crystal & space group & case & experiment & theory & remark & result \\
\hline
Fe4As3PSe4 & P1 & P1 order with 50% unlike pairs & - & DFT (r2SCAN) & - & V/N 15.4 A^3/atom \\
In2PbCl2Br2 & C2/m, monoclinic & -2.4% equibiaxial strain in (001) & - & r2SCAN+rVV10 & - & CBM effective mass 0.57 m_0 \\
Hg4STe3 & P-43m & - & - & SevenNet-l3i5+D3(BJ) (machine-learned potential) & - & V/N 32.8 A^3/atom \\
InGa6As7 & R3m, rhombohedral & -0.8% equibiaxial strain in (0001) & - & PET-MAD-S 1.6 (machine-learned potential) & - & V/N 23.3 A^3/atom \\
RbPbCl3 & R-3c, rhombohedral & - & - & hybrid DFT (HSE06) & - & V/N 34.9 A^3/atom \\
KNaMnCl6 & P312, trigonal & - & - & r2SCAN+rVV10 & doubtful & CBM effective mass 3.27 m_0 \\
Ru2NiCuAl2 & P4mm, tetragonal & - & - & DFT (r2SCAN) & - & lattice constant a 2.959 angstrom; lattice constant c 17.25 angstrom; crystallographic density D_x 8.322 g/cm³; ⟨d_NN⟩ 2.526 angstrom; minimum first-shell distance around Ni 2.465 angstrom; longest Ni–X distance (X = first-shell neighbor) 2.959 angstrom \\
KLiWO4 & I-4, tetragonal & - & - & DFT-PBEsol & - & elastic constant C33 30.01 GPa; elastic constant C44 3.64 GPa; isotropic Poisson ratio (VRH) 0.408; longitudinal acoustic velocity (polycrystalline average) 2.970 km s⁻¹; transverse acoustic velocity v_T in polycrystalline form 1.170 km s⁻¹; θ_D from elastic constants 147.7 K \\
delafossite CuAlO2 & R-3m & -2% uniaxial strain along [0001] & unstrained CuAlO2 (R-3m): volume 10.04 Å³/atom (diffraction) & DFT-PBEsol & - & V/N 9.9 A^3/atom \\
ZrNiGe & Pnma, orthorhombic & +1% uniaxial deformation along [010] & - & PBEsol+DMFT & - & largest local d moment surviving at long times in the paramagnet 0.044 Bohr magnetons; largest instantaneous d-shell magnetic moment 1.014 Bohr magnetons; mass enhancement m*/m 1.177 \\
MoWCo3 & Cc, monoclinic & - & - & DFT-PBEsol & - & mean Mo-site bond distance (CN = 6) 2.488 angstrom \\
TaFe3 & Pm-3m & - & - & PBEsol+DMFT & - & largest local d moment surviving at long times in the paramagnet 0.738 Bohr magnetons; largest instantaneous d-shell magnetic moment 1.887 Bohr magnetons; mass enhancement m*/m 2.082 \\
MgSn2I6 & C2/m & - & - & SCAN0 & - & theoretical direct band gap 3.689 eV \\
ZnInPSe & R3m, rhombohedral & - & - & DFT-PBEsol & - & lowest Γ-point phonon frequency excluding acoustic modes (imaginary reported as negative) 51.66 cm^-1 \\
Ni2CoAl4 & P4/mmm & - & - & MACE-MPA-0 (machine-learned potential) & - & elastic constant C44 82.70 GPa; isotropic Poisson ratio (VRH) 0.279; longitudinal acoustic velocity (polycrystalline average) 6.882 km s⁻¹; transverse acoustic velocity v_T in polycrystalline form 3.811 km s⁻¹; θ_D from elastic constants 534.0 K \\
RuCuZn2 & R-3m & - & - & DFT (r2SCAN) & - & theoretical bandgap 0.00 eV \\
CoSnBiSb & Pm & - & - & DFT (r2SCAN) & doubtful: it includes the strain energy of another functional's geometry & formation energy 0.33 eV per atom \\
Ga3As2Se & P-3m1, trigonal & - & - & DFT (r2SCAN) & - & formation energy -0.20 eV per atom \\
Hf4Fe3Ir & P4/mmm, tetragonal & - & - & DFT (r2SCAN) & - & elastic constant C33 256.9 GPa; elastic constant C44 71.91 GPa; largest on-site spin moment 1.133 Bohr magnetons; isotropic Poisson ratio (VRH) 0.319; longitudinal acoustic velocity (polycrystalline average) 4.336 km s⁻¹; transverse acoustic velocity v_T in polycrystalline form 2.236 km s⁻¹ \\
VMn2GaO6 & R3, rhombohedral & +0.8% equibiaxial strain in (0001) & - & DFT (r2SCAN) & - & relative change in the (0001) interplanar spacing -0.743 % \\
Mo2Ir3Co3 & P-6m2 & - & - & DFT-PBEsol & - & formation energy -0.21 eV per atom \\
Sc3Pd4Zn2 & C2/m & - & - & PET-OMat-S (machine-learned potential) & - & bulk elastic modulus 100 GPa \\
SnSi5C6 & R3 & -3% uniaxial strain along [0001] & - & r2SCAN+rVV10 & - & theoretical direct band gap 3.261 eV \\
Ag6TaNbS8 & P-4m2 & - & - & hybrid DFT (HSE06) & - & theoretical bandgap 2.69 eV \\
V2PdAuS4 & P312, trigonal & +0.5% uniaxial deformation along [0001] & - & DFT-PBEsol & - & N(E) within ~0.4 eV of E_F 0.438 states/eV per atom; strain energy 0.422 meV per atom; uniaxial stress (tension positive) 1.901 GPa \\
HfSTe & P21/m, monoclinic & - & - & r2SCAN+rVV10 & - & shortest interatomic distance involving Hf 2.525 angstrom \\
PtTe & R-3m, rhombohedral & shear strain of +2.25% between the [11-20] and [1-100] directions & - & r2SCAN+D3(BJ) & - & ⟨d_NN⟩ 2.594 angstrom; minimum first-shell distance around Te 2.594 angstrom; longest Te–X distance (X = first-shell neighbor) 2.599 angstrom \\
MnAu5Al & P4/mmm & - & - & DFT-PBEsol & - & formation energy -0.12 eV per atom \\
SrLaCu2Al12 & I4/mmm, tetragonal & keeping the SrLaCu2Ga12 lattice & - & DFT (r2SCAN) & - & theoretical bandgap 0.00 eV \\
CaF2 & Fm-3m, cubic & -0.5% uniaxial deformation along [111] & - & MACE-MPA-0 (machine-learned potential) & - & strain energy 0.074 meV per atom; uniaxial stress (tension positive) -0.330 GPa \\
Ba2AgLiTe2F2 & P-4m2, tetragonal & - & - & hybrid DFT (HSE06) & - & theoretical bandgap 2.93 eV \\
In2MnZnF6 & Fm-3m, cubic & -1% uniaxial deformation along [110] & - & DFT (r2SCAN) & - & theoretical bandgap 2.47 eV \\